DFT results

formula, symmetry, case, functional, remark, result, experiment
trigonal RuCu3Al6, No. 156, -, DFT-r2SCAN, -, mean atomic volume 14.8 A^3/atom, -
In3GaN3Sb, P3m1, "+1.5% uniaxial strain along [0001], other dimensions held", rev-vdW-DF2, -, average DOS within approximately ±0.2 eV of the Fermi level 0.221 states/eV per atom; total energy per atom referenced to zero strain 0.536 meV/atom; uniaxial stress (tension positive) 0.778 GPa, -
tetragonal NdOI, No. 129, lattice fixed to that of NdOAt, HSE06+D3(BJ), -, calculated VBM–CBM gap 3.46 eV, -
rhombohedral In2Tl2Al3P7, No. 160, -, SevenNet-0 (machine-learned potential), -, C44 22.66 GPa; Poisson's ratio (Voigt–Reuss–Hill average) 0.318; longitudinal wave speed cL in a polycrystal 4.723 km s⁻¹; vt (polycrystal) 2.439 km s⁻¹; θD from elastic constants 279.6 K, -
orthorhombic In6AlPSb6, No. 44, -, HISS, -, calculated smallest valence-to-conduction band gap at the same k-point 0.593 eV, -
tetragonal VHfS4, No. 82, -, BEEF-vdW, -, net magnetic moment μ 0.17 μB/atom, -
1T-molybdenum disulphide, -, external pressure of 2 GPa, HSE06+D3(BJ), -, mean atomic volume 15.8 A^3/atom, MoS2 (R3m) at ambient pressure: volume 17.61 Å³/atom (diffraction)
fcc elemental silver, -, "(110) biaxial strain, ε = -1.5%", EAM (force field), -, mean atomic volume 16.8 A^3/atom, "unstrained Ag (Fm-3m): volume 17.05 Å³/atom (293 K, diffraction)"
cinnabar cadmium telluride, -, -, DFT-PBEsol, -, B0 47 GPa, "CdTe (zincblende, F-43m): bulk modulus 42 GPa"
Cu2ZnGaTe4, I-4, +1% uniaxial strain along [100], DFT-PBEsol, -, average DOS within approximately ±0.2 eV of the Fermi level 0.420 states/eV per atom; total energy per atom referenced to zero strain 0.514 meV/atom; uniaxial stress (tension positive) 0.593 GPa, -
trigonal AlB2N2P, No. 156, -, DFT-r2SCAN, -, calculated VBM–CBM gap 1.11 eV, -
triclinic C7H3ClN2O2, No. 2, external pressure of 3 GPa, DFT (LDA), doubtful, hole eff. mass (directional harmonic avg.) 2.832 mₑ, -
orthorhombic MoCuO4, No. 65, -, MACE-MPA-0 (machine-learned potential), -, B0 107 GPa, "MoCuO4 (α, P-1): bulk modulus 67 GPa (powder, second-order Birch-Murnaghan fit, B0' fixed at 4, high-pressure XRD)"
tetragonal Nb4O5, No. 137, "(100) biaxial strain, ε = -1.2%", PET-MAD-S 1.6 (machine-learned potential), -, mean atomic volume 11.7 A^3/atom, unstrained Nb4O5 (P42/nmc): volume 11.83 Å³/atom (diffraction)
triclinic CuInSnTeSe3, No. 1, -2.4% [010] uniaxial strain, PET-OMat-S (machine-learned potential), -, mean atomic volume 28.9 A^3/atom, -
tetragonal molybdenum iron boride (Mo2FeB2), No. 127, "(110) biaxial strain, ε = +2.4%", mBEEF, -, net magnetic moment μ 0.46 μB/atom, -
tetragonal Pd2HfGe2, No. 139, lattice fixed to that of Co2HfGe2, DFT-r2SCAN, -, ⟨dNN⟩ 2.384 angstrom; average nearest-neighbor distance at the 4-coordinate Pd site 2.346 angstrom, -
rhombohedral NaLaIn2Cl6, No. 146, -, MACE-MPA-0 (machine-learned potential), -, Voigt–Reuss–Hill shear modulus 3.69 GPa; VRH-averaged elastic modulus E 10.21 GPa; C11 20.41 GPa; C12 15.62 GPa; C13 10.00 GPa; C33 18.99 GPa, -
tetragonal Na2HI, No. 123, -, DFT-HSE06, -, calculated VBM–CBM gap 3.71 eV, -
orthorhombic NbMo, No. 65, -, PBEsol+SOC, doubtful: it includes the strain energy of another functional's geometry, enthalpy of formation -0.08 eV per atom, -
orthorhombic La3Ni2Ge2, No. 71, -, DFT-PBEsol, -, wavenumber of the lowest-lying optical phonon at the Brillouin zone centre (negative if imaginary) 36.74 1/cm, -
hexagonal CoNiAg2, No. 187, -, DFT-PBEsol, -, mean atomic volume 13.7 A^3/atom, -
orthorhombic In2GaSbN4, No. 38, -, DFT (LDA), -, average DOS within approximately ±0.2 eV of the Fermi level 0.160 states/eV per atom, -
orthorhombic TaWCo3Al3, No. 25, -, DFT-r2SCAN, doubtful, wavenumber of the lowest-lying optical phonon at the Brillouin zone centre (negative if imaginary) 58.23 1/cm, -